DFT results

| crystal | symmetry | system | functional | remark | result | measured |
|---|---|---|---|---|---|---|
| CsBi2F7 | Cmm2 | - | r2SCAN | - | atomic volume 19.2 A^3/atom | - |
| BeNi4La | P-6m2 | - | PBEsol | - | E_f -0.31 eV/atom | - |
| Ba3Li4Sb4 | Immm | - | r2SCAN | - | E_f -1.07 eV/atom | - |
| Mn3Cd2O8 | C2/m | - | r²SCAN+U, averaged at 300 K | - | average effective mass of holes 3.37 mₑ | - |
| TeO2 | Fdd2 | - | DD-RSH-CAM with spin-orbit coupling | - | calculated band gap 5.63 eV | TeO2 (P41212): optical gap = 3.69 eV (from a Tauc plot for an indirect gap, at room temperature, by diffuse reflectance, on a powder) |
| CuTeS | P213 | - | r²SCAN, from the optical spectrum | - | free-carrier plasma energy 3.15 eV | - |
| Ir4Ba3 | R-3m | - | r2SCAN | - | total magnetic moment per atom 0.47 Bohr magnetons per atom | - |
| Li2GeTe2 | Cm | no spin | r²SCAN+rVV10 | - | D_calc 4.61 g/cc; cohesive energy (E_coh) 3.13 eV/atom | - |
| MoO2Br2 | Cc | - | r²SCAN+rVV10 | - | calculated band gap 1.52 eV | - |
| AlCuCl4 | Pna21 | - | the Bethe-Salpeter equation (on r²SCAN's bands) | - | total oscillator strength f_tot of the first bright exciton 0.10 per nm³; singlet–triplet energy gap ΔEST 311.6 meV; f_osc (first bright exciton, optimal polarization) 0.3 per nm³; lowest singlet exciton binding energy from the Bethe–Salpeter equation 0.977 eV; energy of the first bright exciton relative to the lowest singlet exciton 22 meV; E(first non-dark singlet) − E(S1) 22 meV | - |
| CsClF | Pbam | - | r²SCAN+rVV10 | - | E_f -1.99 eV/atom | - |
| Cd2ZrF8·6H2O | C2/c | - | r²SCAN+rVV10 | without LO-TO splitting | highest-frequency Γ mode without LO–TO splitting 3478 1/cm | - |
| ZnNaRbTe2 | C2/c | - | r2SCAN | - | electronic contribution to the dielectric constant 4.75 | - |
| BeLiSb | F-43m | temperature: 300, grain: 50 | r2SCAN | - | fraction of bulk lattice thermal conductivity retained at a grain size of 50 nm at 300 K (r2SCAN) 50 % | - |
| FeGeSe2 | Pc | - | r²SCAN, averaged at 300 K | - | average effective mass of holes 0.24 mₑ | - |
| ScAgS2 | Fd-3m | - | HSE06 | - | electronic contribution to the dielectric constant 7.14; lowest zone-centre optical mode frequency 27 1/cm; highest phonon frequency at Γ with the non-analytical term correction 360 1/cm; frequency ω for in-phase motion of silver and its periodic copies 54 1/cm | - |
| RbInO2 | R-3m | - | r²SCAN+rVV10 | - | D_calc 6.29 g/cc; E_hull (compound itself excluded from the hull) -70 meV atom⁻¹; cohesive energy (E_coh) 4.08 eV/atom | - |
| TaNa3Te4 | I-43m | - | r²SCAN+rVV10 | - | atomic volume 31.6 A^3/atom | - |
| TiPdBa2O6 | Fm-3m | - | r²SCAN+rVV10 | - | atomic volume 12.7 A^3/atom | - |
| LiSH | R3m | - | r²SCAN+rVV10 | - | electron effective mass for density of states calculations 0.73 mₑ; electron effective mass in the lightest direction 0.66 mₑ; electron effective mass in the heaviest direction 0.79 mₑ; CB to CB+1 separation ΔE at the CBM k-point 3.26 eV; hole density-of-states effective mass 5.29 mₑ; minimum eigenvalue of the hole effective-mass tensor 1.05 mₑ | - |
| ScSiTe3 | R-3 | - | HSE06 | - | calculated band gap 1.32 eV | - |
| orthorhombic SnMgN2 | - | - | HSE06 | - | calculated min. direct gap 2.27 eV | SnMgN2 (alloy, Fm-3m): band gap = 2.3 eV |
| AuAgBr2 | Pccm | - | HSE06 with spin-orbit coupling | - | calculated band gap 2.21 eV | - |
| MoP2 | P-6m2 | - | PBEsol, at 300 K with vibrations | - | finite-temperature volume V at 300 K (DFT-PBEsol, vibrations included) 16.06 A^3/atom | - |